NbHfC in P3m1 by DFT-LDA → computed bandgap 0.00 eV
BeCd3Se4 in I-42m by r2SCAN meta-GGA (remark: without LO-TO splitting) → highest-frequency Γ mode without LO–TO splitting 442 cm^-1
Zn5AgSi in P4/mmm by r2SCAN meta-GGA → phonon contribution to the basal-plane electrical resistivity at room temperature 10.55 micro-ohm cm, phonon-limited resistivity along the c axis at room temperature 13.04 micro-ohm cm, EPC constant λ 0.440, mean free path of electrons at room temperature 11.52 nm
Nb2AlC in R-3m, -1.5% (0001) biaxial strain by r²SCAN+D3(BJ) → V/N 14.3 Å3/atom
Ta3TiSi8 in C222 by DFT (PBEsol) → V/N 14.2 Å3/atom
Ba2MgCdGa6 in C222 by r2SCAN meta-GGA → N(E) within ~0.4 eV of EF 0.325 states/eV per atom, frequency of the highest optical mode at Γ in the computed cell 240.2 cm^-1, excess enthalpy over a mechanical mixture of I-4m2 BaMgGa3 and I-4m2 BaCdGa3 1.216 meV/atom
Nb6GePt in Pm-3 by DFT-LDA → computed bandgap 0.00 eV
CaClI in C2/m, uniaxial strain ε = +3% along [001] by HISS → computed Eg^dir 5.793 eV
RbAgC2 in P4/mmm by AM05 → computed Eg^dir 2.737 eV
cubic perovskite BaMoO3 in Pm-3m, +2.4% biaxial strain in the (001) plane by r2SCAN meta-GGA (remark: doubtful) → strain energy 14.82 meV/atom
AgBiSe in Pnma by DFT (PBEsol) → V/N 29.6 Å3/atom
Fe4As3PTe4 in P1 by r2SCAN meta-GGA (remark: doubtful) → CBM effective mass 2.29 mₑ
ZnCN2 in I-42d by revM11 → computed bandgap 9.98 eV [experiment: band gap = 4.32 eV (indirect gap)]
K2AuLiS2 in C2/m by WC → CBM effective mass 0.53 mₑ
CaLuNO in Pmma by HSE06 hybrid DFT → computed bandgap 2.48 eV
Sn4SiGe5 in Cm by AM05 (remark: doubtful: it includes the strain energy of another functional's geometry) → ΔHf 0.06 eV/atom
As4Se4IBr3 in Cm by rVV10 → CBM effective mass 0.21 mₑ
Sr3S2Se in P-3m1 by HSE06 hybrid DFT → computed Eg^dir 3.767 eV, orientationally averaged effective hole mass (harmonic average) 0.553 mₑ
InAl2PAs2 in P3m1, uniaxial strain ε = +1% along [0001] by GFN1-xTB (tight binding) → strain energy 0.587 meV/atom, uniaxial stress (tension positive) 0.844 GPa
PbSnSe2 in P4/mmm, -0.8% (001) biaxial strain by DFT (PBEsol) → V/N 27.0 Å3/atom
Cs2Cd2OSe2 in C2/m by HSE06 hybrid DFT → unit cell dimension a 13.43 Å, lattice parameter b 4.391 Å, lattice parameter c 8.348 Å, crystallographic density Dx 5.246 g/cm³, average distance from each atom to its closest neighbor 2.575 Å, conventional-cell β 121.3 °
K3AgBr2 in I4/mmm by MACE-MPA-0 (machine-learned potential) → ΔHf -1.19 eV/atom
MgCdS2 in R3m, +0.75% (0001) biaxial strain by PBEsol+D3(BJ) → V/N 23.5 Å3/atom
Cs2HgTe2 in I4/mmm by r²SCAN+D3(BJ) → V/N 55.6 Å3/atom
NaGeSb in P63mc, -1% (0001) biaxial strain by r2SCAN meta-GGA (remark: without LO-TO splitting) → highest-frequency Γ mode without LO–TO splitting 230 cm^-1
α-cristobalite SiO2 by HSE06@PBE → computed Eg^dir 7.407 eV [experiment: SiO2 (P42/mnm): optical gap = 8.75 eV (single crystal, 290 K, optical absorption threshold)]
cubic CsCdCl3 by PET-OMAD-S (machine-learned potential) → ΔHf -1.53 eV/atom [experiment: CsCdCl3 (6-layer polytype, P63/mmc): formation enthalpy = -873 kJ/mol (powder, 298.1 K, solution calorimetry)]
Ga2AlBSb4 in R3m by DFT (PBEsol) → V/N 25.9 Å3/atom
YAgZnAl2 in I4mm by SCAN → N(E) within ~0.2 eV of EF 0.372 states/eV per atom
RbNaBr2 in P4/nmm by DFT (PBEsol) (remark: doubtful: the cell is unstable against strain in DFT) → c11 -118.7 GPa, c12 151.7 GPa, c13 4.95 GPa, c33 22.01 GPa, c44 2.23 GPa
TaV2C2 in Immm by vdW-DF3-opt2 (remark: without LO-TO splitting) → highest-frequency Γ mode without LO–TO splitting 715 cm^-1
Ge7C in Pmm2 by DFT (PBEsol) → computed bandgap 0.00 eV